DFT results

SrHOF (P63mc) by mBJ => calculated band gap 8.02 eV
Ga₃Al₃Sb₂PAs₃ (Cm), +1.5% uniaxial strain along [100] by LDA => calculated band gap 0.81 eV
ErTl3 (Pm-3m) by PBEsol+U => largest local magnetic moment (spin contribution) 2.359 μ_B
Cu2CdGeTe4 (I-42m), +2% uniaxial strain along [001], other dimensions held by WC => calculated band gap 0.00 eV
CaAu₂GeS₂Se₂ (C2) by MACE-MPA-0+D3(BJ) (machine-learned potential) (remark: without LO-TO splitting) => highest-frequency Γ mode without LO–TO splitting 335 cm^-1
AuGe₄ (Ccce) by rSCAN => cell volume per atom 19.1 Å³ per atom
MnCdZn₂ (I4/mmm) by r²SCAN => DOS within ~0.4 eV of EF 0.377 states/eV per atom, largest local magnetic moment (spin contribution) 4.024 μ_B, local orbital moment on the most magnetic species 0.010 μ_B
monoclinic Y2O3 (C2/m), +4.5% biaxial strain in the (010) plane, other dimensions held by evGW0@PBEsol => calculated band gap 5.58 eV [experiment: unstrained Y2O3 (cubic, Ia-3): band gap 5.6 eV]
C₂Cl₁₆Si₆ (P1̄), at 3 GPa by HSE06+D3 => calculated band gap 5.80 eV
Ga₃Al₃P₄Sb₂ (P3m1) by r²SCAN (remark: doubtful: the gap is so narrow that the bands may be inverted) => hole effective mass mh* harmonically averaged over directions 0.242 m_0
ZrTiO4 (I-4m2) by DD-PBE0 => calculated minimum direct energy gap 4.160 eV [experiment: ZrTiO4 (alloy, Pbcn): band gap 3.65 eV (diffuse reflectance at room temperature)]
RbYIn₂Br₆ (R3), -1.6% biaxial strain in the (10-10) plane by HSE06 => c lattice constant 20.78 Å, density ρ 3.615 g/cm3, ⟨dNN⟩ 2.944 Å, shortest In nearest-neighbour distance 3.217 Å, largest In–ligand distance in the first coordination shell 3.531 Å
CO₂ (R3̄c), at 4 GPa by BLYP+D3 => cell volume per atom 11.7 Å³ per atom [experiment: CO2 (Pa-3) at ambient pressure: volume 14.82 Å³/atom (150 K, diffraction)]
Sn₂PtS₃Se₃ (P3m1), -1% uniaxial strain along [1-100] by rev-vdW-DF2 => energy difference ΔE with respect to the unstrained lattice 0.782 meV/atom, σ_uniaxial (tensile > 0) -1.075 GPa
V₂Pt₃Zn (P4/mmm), +1.6% biaxial strain in the (110) plane by PBEsol => DOS within ~0.2 eV of EF 0.589 states/eV per atom, energy difference ΔE with respect to the unstrained lattice 6.112 meV/atom, mean in-plane normal stress in the tension-positive convention 4.807 GPa
L12 CoNi3 (Pm-3m) by r²SCAN => density ρ 9.160 g/cm3, ⟨dNN⟩ 2.470 Å, cell parameter a 3.493 Å, mean Ni-site bond distance (CN = 12) 2.470 Å